Simulation summary

We ran DFT (r2SCAN) on InGa5P3Sb3 in P3m1 and found that its mean atomic volume is 25.4 Å³ per atom. When Cu3Si2 in R-3m is calculated with vdW-DF2, the DOS within ~0.2 eV of E_F is 0.313 states/eV per atom. We ran DFT (PBEsol) on Pb3S2Se in C2/c (-0.8% (001) biaxial strain) and found that its minimum optical phonon frequency ω_min at the Γ point (imaginary modes negative) is 42.06 cm-1. We ran DFT (r2SCAN) on LaCuSe2 in Pmma and found that its minimum optical phonon frequency ω_min at the Γ point (imaginary modes negative) is 27.90 cm-1. When Cu2ZnPd in Fm-3m is calculated with PET-OMAD-S (machine-learned potential) (remark: doubtful: the cell and its end members may not have kept one structure), the mixing enthalpy with respect to Pm-3m CuZn and Pm-3m CuPd is -75.48 meV atom⁻¹. When ordered Sc0.6Ga0.2Al0.2N in I4mm is calculated with DFT (r2SCAN), the m_h* (harmonic average over directions) is 0.348 m_0. We ran DFT (r2SCAN) on indium arsenate in I4_1/amd (remark: without LO-TO splitting) and found that its highest phonon wavenumber at q = 0 (without LO–TO splitting) is 899 cm-1. We ran DFT (PBEsol) on FrCs3Br4 in Cmmm and found that its ΔH_f is -1.88 eV atom⁻¹. We ran PET-MAD-S 1.6 (machine-learned potential) on YScCTe in P63mc and found that its minimum optical phonon frequency ω_min at the Γ point (imaginary modes negative) is 80.42 cm-1. When CuGa3As2Te2 in P-4m2 (-0.5% (110) biaxial strain) is calculated with evGW0@r2SCAN, the theoretical smallest direct gap is 0.755 eV. We ran r2SCANh on CuAgGeS2Te in Cm and found that its theoretical band gap is 1.14 eV. When Ga2SnTe in I-42d is calculated with PET-OMat-S (machine-learned potential), the ΔH_f is -0.16 eV atom⁻¹. We ran SOGGA on Ba2OsBiO6 in R-3 (uniaxially strained by +1.5% along [1-100]) (remark: not the ground state) and found that its mean atomic volume is 15.1 Å³ per atom. When LaScCu2O2Te2 in P4mm is calculated with BLYP+U, the mean atomic volume is 20.4 Å³ per atom. We ran MACE-MPA-0 (machine-learned potential) on barium zirconate in I4/mcm and found that its ΔH_f is -3.38 eV atom⁻¹. As measured, BaZrO3 (cubic perovskite, Pm-3m) has a formation enthalpy of -1779 kJ/mol (powder, 298.15 K, bomb calorimetry). When In5P2N2Sb in Cm is calculated with PET-OMat-S (machine-learned potential), the ΔH_f is 0.04 eV atom⁻¹. We ran r2SCAN+D3(BJ) on PtCl3I in C2/m (+1.2% (001) biaxial strain) (remark: doubtful: this method may have relaxed the cell to another structure than the given one; without LO-TO splitting) and found that its highest phonon wavenumber at q = 0 (without LO–TO splitting) is 332 cm-1. We ran DFT (PBEsol) on InB4NAs4 in R3m (-1.2% (10-10) biaxial strain) and found that its minimum optical phonon frequency ω_min at the Γ point (imaginary modes negative) is 62.13 cm-1. We ran evGW@r2SCAN on ordered Sn0.5Si0.5O2 in Cmmm (under 15 GPa) and found that its theoretical smallest direct gap is 6.229 eV. We ran hybrid DFT (HSE06) on La2Cr2O3Te2 in I4/mmm (remark: not the ground state) and found that its mean atomic volume is 19.9 Å³ per atom. When monoclinic Cu2SiS3 in Cc (uniaxially strained by +1.2% along [001]) is calculated with hybrid DFT (HSE06), the theoretical band gap is 2.42 eV. Measurements on unstrained Cu2SiS3 (Cc) find a band gap of 2.56 eV (powder). We ran DFT (PBEsol) on zinc metasilicate in Pm-3m and found that its polycrystalline Poisson's ratio ν (Hill average) is 0.300, its longitudinal sound velocity v_l (polycrystalline) is 8.652 km s⁻¹, its polycrystalline transverse sound velocity is 4.625 km s⁻¹ and its elastic Debye temperature θ_D is 750.2 K. We ran DFT (r2SCAN) on Ni2PbO4 in Fd-3m and found that its mean atomic volume is 11.7 Å³ per atom. When ZrTiSn in P4/nmm is calculated with SCAN, the DOS within ~0.2 eV of E_F is 0.911 states/eV per atom. When MgZnCd5Te7 in Cm (under 4 GPa) is calculated with DFT (PBEsol) (remark: doubtful), the ε_∞ (isotropic average) is 8.166 and the long-wavelength refractive index n_∞ averaged over polarisation directions is 2.858. When W2B3 in Imm2 is calculated with r2SCAN-L, the theoretical band gap is 0.00 eV. We ran BEEF-vdW on ZrAuCuIn in F-43m and found that its mean atomic volume is 18.7 Å³ per atom. When HfZrCN in Pmm2 is calculated with r2SCAN-L, the mean atomic volume is 12.3 Å³ per atom. We ran r2SCAN+D3(BJ) on CuNCO in Cmcm (remark: doubtful) and found that its lattice constant a is 4.080 angstrom. When YGa in Cmcm (same cell size and shape as YSi) is calculated with r2SCAN+D3(BJ)-ATM, the theoretical band gap is 0.00 eV. When Ti2Ru3RhAl2 in P4/mmm is calculated with DFT (PBEsol), the stiffness matrix element C33 is 413.2 GPa, the stiffness matrix element C44 is 94.30 GPa, the polycrystalline Poisson's ratio ν (Hill average) is 0.282, the longitudinal sound velocity v_l (polycrystalline) is 6.688 km s⁻¹, the polycrystalline transverse sound velocity is 3.683 km s⁻¹ and the elastic Debye temperature θ_D is 511.2 K. We ran DFT (PBEsol) on CuPtAl2 in Cmmm (remark: doubtful: it relaxed to a cell whose proportions differ from the given one's by over 8%) and found that its minimum optical phonon frequency ω_min at the Γ point (imaginary modes negative) is 95.27 cm-1.